Computed values

At the r2SCAN+rVV10 level, Ge₃Sc₂Se₃Te₃ [No. 160] (under 1 GPa) shows a lattice parameter a of 3.931 Å, a c of 63.11 Å, a crystal density of 5.472 g/cm³, an average nearest-neighbor distance of 2.708 Å, a minimum first-shell coordination distance d_min of Sc of 2.645 Å and a distance from scandium to the furthest atom in its first coordination sphere of 2.965 Å.

According to r2SCAN, Y2ScAlN4 [Pmmm] (remark: doubtful) has a CBM effective mass of 0.28 m₀.

At the r2SCAN+rVV10 level, Cr3Ir [Pm-3n] (+3% biaxial strain in the (001) plane) shows a V/N of 12.6 A^3/atom. In the lab, unstrained Cr3Ir (Pm-3n) shows a volume of 12.85 Å³/atom (diffraction).

At the LDA level, lanthanum iron oxide (LaFeO₃) [No. 221] shows a N(E) within ~0.2 eV of E_F of 0.522 states/eV per atom, a spin polarization P close to the Fermi level of -67.85 % and a largest atomic spin magnetic moment of 2.265 Bohr magnetons. Measurements on LaFeO3 (Pnma) find an ordered moment of 4.65 μB (for Fe, 43 K, neutron powder diffraction).